First-principles data

ordered Hf0.5Ti0.5S2 (#164), uniaxially strained by -1.2% along [0001] | PET-MAD-S 1.6+D3(BJ) (machine-learned potential) | lowest optical phonon at the zone centre (negative if imaginary) 34.17 cm⁻¹
chalcopyrite CdSiAs2, under biaxial strain of +1.5% in the (001) plane | PBE+D3(BJ) | calculated smallest direct gap 0.444 eV [experiment: unstrained CdSiAs2 (I-42d): band gap = 1.55 eV]
Al6GaN7 (#160), under biaxial strain of -1.5% in the (0001) plane | LDA | calculated band gap 2.7 eV
In2Cs2Br3F3 (#160), under biaxial strain of +2.4% in the (0001) plane | LDA | calculated smallest direct gap 2.878 eV
NbHfSe4, free-standing 2D crystal | PBEsol | density of states within about 0.2 eV of the Fermi level 0.415 states/eV per atom
CdCl2-type NiCl2, -4.5% (0001) biaxial strain, out-of-plane dimension fixed | PBE+D3(BJ) | mean distance to the nearest neighbour 2.343 Å | shortest distance from Ni to its first shell of neighbours 2.343 Å | longest distance from Ni to its first shell of neighbours 2.343 Å
Ga4AlP2As3 (R3m), +0.5% biaxial strain in the (0001) plane | PET-OMAD-S (machine-learned potential) | volume 22 Å³ per atom
Cu (Fm-3m) | PBE | bulk modulus 141 GPa [experiment: bulk modulus = 138 GPa (fcc)]